{"compound": "Ni3Si", "space_group": "Pm-3m", "system": "-1% biaxial strain in the (110) plane", "method": "DFT-LDA", "volume [Å³/atom]": 10.0}
{"compound": "MgHg₂STe₂", "space_group": "#8", "system": "pressure: 1 GPa", "method": "PET-OMAD-S (machine-learned potential)", "volume [Å³/atom]": 29.9}
{"compound": "Y₄SeTe₅", "space_group": "#12", "system": "(010) biaxial strain, ε = -1.2%", "method": "DFT (PBEsol)", "volume [Å³/atom]": 31.6}
{"compound": "Rh₂Pd₃Pt₃", "space_group": "#21", "method": "DFT (PBEsol)", "volume [Å³/atom]": 14.4}
{"compound": "ZrTa5C4", "space_group": "P3m1", "method": "DFT-LDA", "volume [Å³/atom]": 13.2}
{"compound": "MnAu₂Ga", "space_group": "#47", "method": "DFT (PBEsol)", "volume [Å³/atom]": 15.8}
{"compound": "ScPdNiGa", "space_group": "P63mc", "method": "PET-OMat-S (machine-learned potential)", "volume [Å³/atom]": 16.0}
{"compound": "Sc₄SiSe₃", "space_group": "#65", "method": "DFT (PBEsol)", "volume [Å³/atom]": 19.7}
{"compound": "Mg₂Cd₃ZnSe₆", "space_group": "#10", "method": "r2SCAN meta-GGA", "volume [Å³/atom]": 22.2}
{"compound": "UPtGa5", "space_group": "P4/mmm", "method": "DFT (PBEsol)", "volume [Å³/atom]": 17.7}
{"compound": "CuAs₂O₆", "space_group": "#2", "system": "uniaxially strained by -0.8% along [010]", "method": "rev-vdW-DF2", "volume [Å³/atom]": 13.8}
{"compound": "L10 NiFe", "space_group": "P4/mmm", "method": "SCAN+rVV10", "volume [Å³/atom]": 10.9, "observed": "volume = 11.49 Å³/atom (diffraction)"}
{"compound": "MgY2SiN4", "space_group": "I-42m", "method": "r2SCAN meta-GGA", "volume [Å³/atom]": 14.3}
{"compound": "4H-ZnS", "system": "(112̄0) biaxial strain, ε = -0.5%", "method": "HSE06 hybrid DFT", "volume [Å³/atom]": 19.9, "observed": "unstrained ZnS (4-layer polytype, P63mc): volume = 19.81 Å³/atom (diffraction)"}
{"compound": "Li₂Ga₂Se₃Te", "space_group": "#5", "method": "vdW-DF3-opt2", "volume [Å³/atom]": 24.7}
{"compound": "Sc₄Hf₂TlIn", "space_group": "#123", "system": "(001) biaxial strain, ε = -0.75%", "method": "PET-OMAD-S (machine-learned potential)", "volume [Å³/atom]": 22.1}
{"compound": "BaMg2Ge2", "space_group": "I4/mmm", "method": "r2SCAN meta-GGA", "volume [Å³/atom]": 24.7, "observed": "volume = 24.71 Å³/atom (diffraction)"}
{"compound": "BaSrScFeO₆", "space_group": "#216", "method": "HSE06 hybrid DFT", "remark": "not the ground state", "volume [Å³/atom]": 12.3}
{"compound": "K₄Cu₂AsSb", "space_group": "#38", "system": "uniaxially strained by -3% along [100]", "method": "HSE06 hybrid DFT", "volume [Å³/atom]": 30.5}
{"compound": "BaCaSb", "space_group": "P4/nmm", "method": "PBEsol+D3(BJ)", "volume [Å³/atom]": 33.6}
{"compound": "Pt₅PdS₁₂", "space_group": "#12", "method": "r²SCAN+D3(BJ)", "volume [Å³/atom]": 19.1}
{"compound": "MgSn₄Te₅", "space_group": "#87", "method": "MACE-MPA-0 (machine-learned potential)", "volume [Å³/atom]": 31.8}
{"compound": "Cd₃Pb₃S₂Se₄", "space_group": "#156", "method": "r2SCAN meta-GGA", "volume [Å³/atom]": 32.3}
{"compound": "HfTiCo₂B₆", "space_group": "#12", "system": "pressure: 2.5 GPa", "method": "DFT (PBEsol)", "volume [Å³/atom]": 8.5}
{"compound": "ZnGa₂S₂TeSe", "space_group": "#1", "system": "uniaxially strained by -0.8% along [001]", "method": "r2SCAN meta-GGA", "volume [Å³/atom]": 24.1}
{"compound": "Ta₃Ni₄", "space_group": "#139", "system": "uniaxially strained by +1% along [100]", "method": "EAM (force field)", "volume [Å³/atom]": 13.5}
{"compound": "Ni₃In₂Bi", "space_group": "#194", "method": "DFT (PBEsol)", "volume [Å³/atom]": 17.6}
{"compound": "LaPdZn₂Si", "space_group": "#44", "method": "DFT (PBEsol)", "volume [Å³/atom]": 18.3}
{"compound": "CdSn₄Se₅", "space_group": "#139", "method": "r2SCAN meta-GGA", "volume [Å³/atom]": 26.7}
{"compound": "Mg₄La₂AuAg", "space_group": "#38", "system": "ordered Amm2 structure with 44% unlike-atom pairs", "method": "DFT (PBEsol)", "volume [Å³/atom]": 24.2}
{"compound": "ZrPtS4", "space_group": "P2/m", "system": "-1% uniaxial strain along [001]", "method": "r²SCAN+D3(BJ)", "volume [Å³/atom]": 20.5}
{"compound": "RbVP2O8", "space_group": "C2/m", "method": "AM05", "volume [Å³/atom]": 14.8, "observed": "RbVP2O8 (P21/c): volume = 14.31 Å³/atom (diffraction)"}